Calculated properties

## CrNiTe2 (P-3m1), +1.5% axial strain in the [11-20] direction
DFT (PBE) results
net magnetization: 0.67 μB per atom

## Al2Co2Cu (I4/mmm)
DFT (PBEsol) results
N(E) within ~0.2 eV of EF: 0.715 states/eV per atom
spin polarization around the Fermi energy: -53.53 %
largest atomic spin magnetic moment: 1.365 Bohr magnetons

## ordered RuGe0.5Si0.5 (P2_1), -0.75% axial strain in the [010] direction
DFT-LDA results
computed smallest direct gap: 0.290 eV
experimental value: unstrained RuGe0.5Si0.5 (alloy, P213): band gap = 0.2 eV (electrical transport)

## ordered CdS0.5Te0.5 (P-4m2)
WC results
atomic volume: 29.4 A^3/atom

## Co3Ni3Pt (R3m), +2% uniaxial deformation along [0001], cell otherwise fixed
DFT (PBEsol) results
net magnetization: 1.03 μB per atom

## ordered CdS0.25Se0.25Te0.5 (R3m), (0001) in-plane biaxial strain of +4.5%
DFT (PBE) results
atomic volume: 33.7 A^3/atom

## Sb2Se2Te (R-3m)
PBE+D3(BJ) results
atomic volume: 27.9 A^3/atom
experimental value: Sb2Se2Te (R3m): volume = 28.79 Å³/atom (diffraction)

## Mn6O12W (R-3)
PBE+U results
heat of formation: -2.01 eV/atom

## Al2Ge (P-3m1)
SCAN results
remark: doubtful: it includes the strain energy of another functional's geometry
heat of formation: 0.11 eV/atom

## AsGaIn2Sb2 (Imm2), +0.75% axial strain in the [010] direction
DFT (PBE) results
distance from Sb to its farthest first-shell neighbor: 2.878 angstrom
⟨ε⊥⟩: -0.189 %

## C2HfSi (P6_3mc)
DFT (PBEsol) results
harmonic mean of the directional hole effective masses: 1.272 m_e

## Ga3AlP3Sb (P3m1)
DFT (PBEsol) results
atomic volume: 22.2 A^3/atom

## Co4MgO5 (I-4m2)
DFT (PBEsol) results
N(E) within ~0.2 eV of EF: 0.890 states/eV per atom
largest atomic spin magnetic moment: 2.361 Bohr magnetons

## ordered Hf0.25Zr0.25Ti0.5O2 (Imm2)
DFT (PBE) results
atomic volume: 11.8 A^3/atom

## Cl4Li2Mn (Cmmm), lattice fixed to that of Li2CoCl4
DFT (PBE) results
largest atomic spin magnetic moment: 4.747 Bohr magnetons

## fcc Ir
DFT (PBE) results
N(E) within ~0.2 eV of EF: 0.936 states/eV per atom
average Fermi velocity: 7.765 10⁵ m/s
G_Hill: 222.2 GPa
Young's modulus (Voigt–Reuss–Hill average): 550.3 GPa
C11: 591.5 GPa
C12: 230.3 GPa
experimental value: shear modulus = 210 GPa (fcc), Young's modulus = 517 GPa (fcc, 293 K, static), C11 = 580 GPa (single crystal, 300 K), C12 = 252 GPa (0 K)